Computed values

1. MnFe4Si3 in Amm2: r²SCAN volume 11.6 Å³ per atom
2. Nd2O3 (neodymia) in Ia-3: HSE (remark: 4f levels left out) calculated least direct gap 5.17 eV; vs experiment: Nd2O3 (Ia-3): optical gap = 4.8 eV (give or take 0.1, at an unstated temperature, by spectroscopic ellipsometry, on an epitaxial film)
3. Si5O(AsO4)6 in R-3: r²SCAN volume 13.1 Å³ per atom
4. brizziite (sodium antimonate): r²SCAN bulk modulus 85 GPa
5. ScHgB in R-3m: r²SCAN (remark: the magnetic order is undecided) magnetic moment 0.04 μB per atom
6. tetragonal Mo5Si3 in I4/mcm: HSE calculated band gap 0.00 eV; vs experiment: band gap = 0 eV (metallic, no gap)
7. ordered AlSb0.25As0.75 in P-43m: r2SCANh magnetic moment 0.00 μB per atom
8. ordered In0.5Al0.5S (110) surface in I4/mcm: r2SCAN+rVV10 (remark: perhaps lowered by a distortion) surface energy 0.72 J/m²
9. Bi2CrSiO8 in P21/m: r²SCAN formation energy -1.94 eV per atom
10. Ta48PdSi15 in P1: r²SCAN magnetic moment 0.00 μB per atom
11. Al3VO6 in R-3: r2SCAN+U (remark: the magnetic order is undecided) largest atomic moment 1.47 μB, magnetisation 0.00 T
12. Pb4Zr3TiO12 in Pm: HSE formation energy -2.49 eV per atom
13. Nb3WOs (10-14) surface in R-3m: r²SCAN surface energy 3.11 J/m²
14. Zn4O3S in I-42m: derived from HSE06, and from the study of doping limits (r2SCAN, against HSE06's band edges) span between the two doping limits 3.13 eV
15. IrPd11Au4Sn12Sb4 in Cm: r²SCAN formation energy -0.38 eV per atom
16. Li3NbO4 (lithium orthoniobate) in Pnma: r²SCAN formation energy -2.60 eV per atom
17. Mg2AsCl in R-3m: HSE06+D3 calculated band gap 2.80 eV
18. NaCuHfSe3 in P21/m: r²SCAN bulk modulus 39 GPa
19. BaTaSbO6 in P312: derived from HSE06, and from the study of self-trapping (r2SCAN, with the carrier's self-interaction removed), with any spin-orbit correction calculated band gap, with any spin-orbit shift, less the depth of the self-trapped electron's level 3.08 eV
20. Sr7Ag24BeF48 in P1: HSE calculated least direct gap 0.38 eV
21. Th5AgIn2 (111) surface in I4/mcm: r²SCAN surface energy 1.09 J/m²
22. Ca2SF2 (01-12) surface in P-3m1: r²SCAN surface energy 0.60 J/m²
23. Ti8Sn16O47S in Amm2: HSE formation energy -2.10 eV per atom
24. Li3Cu2Al5S10 in I-42d: r2SCAN, without spin-orbit coupling, over all directions electron effective mass 0.43 electron masses